Simulation summary

AlBiGaO₆Y (space group R3)
functional: MACE-MPA-0 (machine-learned potential)
formation enthalpy: -2.52 eV per atom

Cd₈SSeTe₆ (space group Pmm2)
functional: PBE
formation enthalpy: -0.48 eV per atom

Ge₂O₈RuTi (space group Imm2)
functional: PBE
formation enthalpy: -1.78 eV per atom

Ga₂InN₆Y₃ (space group Cm)
functional: PET-MAD-S 1.6 (machine-learned potential)
formation enthalpy: -1.01 eV per atom

Ge₅Si₆Sn (space group P31m)
functional: PBE
remark: doubtful: it includes the strain energy of another functional's geometry
formation enthalpy: 0.07 eV per atom

ZrTi3Co4Sb4 (space group P-43m)
functional: LAK
remark: doubtful: it includes the strain energy of another functional's geometry
formation enthalpy: -0.49 eV per atom

Ni₂Pt₄Si₃ (space group Amm2)
functional: AM05
formation enthalpy: -0.71 eV per atom

CN₂NbZr₂ (space group Imm2)
functional: LDA
remark: doubtful: it includes the strain energy of another functional's geometry
formation enthalpy: -1.56 eV per atom

Rb2SnBr5Cl (space group I4mm)
functional: PBE
formation enthalpy: -1.34 eV per atom

PbCdTe2 (space group R-3m)
functional: PBEsol
formation enthalpy: -0.31 eV per atom

ordered Hg₀.₁₂₅Zn₀.₈₇₅Se (space group Pm)
functional: PBE
formation enthalpy: -0.63 eV per atom

CSi₃ (space group P3m1)
functional: PBE
formation enthalpy: 0.30 eV per atom

CeLaTe₆ (space group Amm2)
functional: PET-OMat-S (machine-learned potential)
remark: doubtful: it includes the strain energy of another functional's geometry
formation enthalpy: -1.01 eV per atom

Al₂AsIn₂N₃ (space group Cm)
functional: PET-MAD-S 1.6+D3(BJ) (machine-learned potential)
formation enthalpy: -0.57 eV per atom

CsCl-type AlPt
functional: LDA
formation enthalpy: -0.97 eV per atom
experiment: AlPt (P213): formation enthalpy = -199.9 kJ/mol (quoted from the de Boer and Pretorius compilations)

ordered In₀.₅Al₀.₅N (space group P3m1)
functional: PET-OMAD-S (machine-learned potential)
formation enthalpy: -0.65 eV per atom